Calculated properties

PET-OMat-S+D3(BJ) (machine-learned potential) run on In3GaSe2S2 (R3m), neutral In-on-Ga antisite, under +2.4% of biaxial strain in the (0001) plane (on the ordered crystal's own axes), 32-atom cell, from the pure elements finished: E_form = -0.18 eV
r2SCAN meta-GGA run on CrSiTe3 (R-3) finished: max. atomic spin moment m_s = 3.270 Bohr magnetons [experiment: ordered moment 2.86 μB (layered rhombohedral, single crystal, for Cr, 2 K, dc magnetization)]
DFT (PBEsol) run on B1 lanthanum monosulfide(001), 14.5 Å thick film finished: workfunction = 2.32 eV [experiment: LaS (phase not stated): work function 4.15 eV (1700 K, thermionic emission)]
r²SCANh run on ordered SnS1.5Se0.5 (P3m1, #156) finished: calculated maximum gap around the Fermi energy = 1.396 eV, calculated energy of the lowest unoccupied state relative to the highest occupied state = 1.396 eV
r2SCAN meta-GGA run on Ta2HfC3(010) (Immm, #71), 6.7 Å thick film finished: surface energy = 1.69 J m-2
MACE-MPA-0 (machine-learned potential) run on Al3Ag(001) (C2/m, #12), 14.9 Å thick film finished: surface energy = 0.75 J m-2
DFT (PBEsol) run on wurtzite AlN (P63mc), neutral N vacancy, 36-atom cell finished: net spin magnetisation per cell = 1 Bohr magnetons, max. atomic spin moment m_s = 0.022 Bohr magnetons
DFT (PBE) run on ZrNiAl (P-62m), Ga substituting for Al, 16.7% Ga finished: DOS within ~0.4 eV of E_F = 0.590 states/eV per atom
r2SCAN meta-GGA run on 3C-silicon carbide(110) (F-43m, #216), hydrogen-terminated film, 13.9 Å thick finished: calculated E_g = 2.04 eV [experiment: bulk SiC (β (cubic, 3C), F-43m): band gap 2.3 eV]
MACE-MPA-0 (machine-learned potential) run on bcc Fe (Im-3m), Co substituting for Fe, 1 in 32 finished: energy of substitution = -0.14 eV
PBEsol+D3 run on willemite-II Si3N4 (I-43d), neutral Si vacancy, 28-atom cell finished: calculated maximum gap around the Fermi energy = 3.215 eV, calculated energy of the lowest unoccupied state relative to the highest occupied state = 0.000 eV [experiment: undoped Si3N4 (amorphous): band gap 5.0 eV (approximate value)]
DFT (PBEsol) run on Ti3TaAl8 (Cm) finished: cell volume per atom = 15.6 A^3/atom
DFT-LDA run on diamond (carbon), (111) facet, hydrogen-terminated film, 12.3 Å thick finished: calculated E_g = 2.79 eV [experiment: bulk C (diamond, Fd-3m): band gap 5.5 eV (bulk)]
PET-OMAD-S (machine-learned potential) run on Sn3Ge6Se4S2Te3 (Cm, #8) finished: ΔH_f = -0.25 eV per atom
rVV10 run on ordered Sn0.5Ge0.5Te (Pmn2_1, #31), Bi_Sn defect, 25% Bi doping finished: DOS within ~0.4 eV of E_F = 0.212 states/eV per atom
DFT (PBE) run on Li4CdP2 (R-3m), (11-20) surface, 10.9 Å film finished: valence band maximum below the vacuum level = 4.26 eV
PBE0@PBE run on ordered GeS0.75Se1.25 (C2, #5) finished: calculated E_g = 3.45 eV
PET-MAD-S 1.6+D3(BJ) (machine-learned potential) run on Sn3ZrSe8 (P-3m1, #164) finished: bulk elastic modulus = 36 GPa
DFT (PBEsol) run on NbTa5N6 (P-6, #174), neutral V_N defect, 36 atoms per supercell finished: average outward displacement of the defect's nearest neighbors = -0.020 Å, largest displacement of a host atom = 0.100 Å
r2SCAN meta-GGA run on tin (Sn) (I4_1/amd, #141) finished: cell volume per atom = 35.4 A^3/atom [experiment: Sn (I4/mmm): volume 29.51 Å³/atom (diffraction)]
DFT (PBEsol) run on Ni4TiSiO8 (F-43m) finished: cell volume per atom = 9.7 A^3/atom
revPBE run on Au, (111) film, about 7 Å thick, with Pd for the outermost Au (remark: doubtful) finished: DOS within ~0.2 eV of E_F = 1.112 states/eV per atom
DFT (PBE) run on dinickel silicide (Ni2Si) (Fm-3m, #225), (110) facet, 5.6 Å thick film finished: surface energy = 1.53 J m-2
DFT (PBEsol) run on Co2PdSi6(10-10) (P-3m1, #164), 6.5 Å thick film finished: surface energy = 1.86 J m-2